| formula | symmetry | case | functional | V/N [Å³/atom] | experimental value |
|---|---|---|---|---|---|
| rubidium hexafluoroarsenate(V) | R$\bar{3}$ | - | SevenNet-l3i5 (machine-learned potential) | 16.6 | - |
| chalcopyrite magnesium silicon nitride | - | under an applied pressure of 2.5 GPa | DFT-LDA | 10.3 | - |
| WReTe4 | P-6m2 | - | rev-vdW-DF2 | 25.7 | - |
| PtFeMn | Fmm2 | -3% uniaxial deformation along [001] | GGA-PBE | 13.0 | - |
| InZnY | Imma | - | GGA-PBE | 22.5 | - |
| SnTiBa$_2$O$_6$ | Fm$\bar{3}$m | - | optB88-vdW | 13.9 | - |
| rock-salt silver monochloride | Fm$\bar{3}$m | - | vdW-DF | 24.1 | volume 21.33 Å³/atom (diffraction) |
| Cd$_6$SeS$_2$Te$_3$ | P31m | - | DFT-LDA | 29.0 | - |
| LaScTa2Se8 | Cm | - | GGA-PBEsol | 26.9 | - |
| rhombohedral tetraaluminium tricarbide | - | - | GGA-PBE | 11.5 | volume 11.42 Å³/atom (diffraction) |
| ordered Si$_{2.5}$Ge$_{0.5}$N$_4$ | Pm | (001) in-plane biaxial strain of -1.5% | r2SCAN meta-GGA | 10.5 | - |
| chromium disilicide | P6$_4$22 | (0001) in-plane biaxial strain of -1.5% | GGA-PBEsol | 11.4 | unstrained CrSi2 (P6422): volume 12.02 Å³/atom (diffraction) |
| ordered WS$_{1.75}$Se$_{0.25}$ | P3m1 | (0001) in-plane biaxial strain of +0.8% | PBE+D3(BJ) | 18.0 | - |
| TaZrC2 | R-3m | - | MACE-MPA-0 (machine-learned potential) | 12.1 | - |
| titanium(IV) oxide(B) | - | -1.5% uniaxial deformation along [010] | Buckingham (force field) | 11.9 | unstrained TiO2 (P42/mnm): volume 10.39 Å³/atom (diffraction) |
| Fe$_3$Mn | Pm$\bar{3}$m | - | MEAM (force field) | 11.9 | - |
| ordered Ge$_{0.5}$Si$_{0.5}$O$_2$ | P2$_1$ | - | PBE+D3 | 14.1 | - |
| A15 V3Ga | Pm-3n | - | GGA-PBEsol | 13.2 | - |
| MoNbS$_4$ | P$\bar{6}$m2 | - | rev-vdW-DF2 | 18.5 | - |
| HfZrC2 | R-3m | -2.4% uniaxial strain along [1-100] | PET-OMat-S (machine-learned potential) | 12.6 | - |
| niobium(III) nitride | I4$_1$md | (100) in-plane biaxial strain of -2% | GGA-PBE | 10.6 | unstrained NbN (Fm-3m): volume 10.47 Å³/atom (diffraction) |
| Ga$_2$InScSe$_6$ | P$\bar{3}$m1 | - | r2SCAN meta-GGA | 24.9 | - |
| Ga$_5$Co$_2$Ru$_3$ | R$\bar{3}$m | (0001) in-plane biaxial strain of +1.5% | SevenNet-0 (machine-learned potential) | 13.5 | - |
| Zn3AlPAs2 | P-6m2 | - | r2SCAN meta-GGA | 19.6 | - |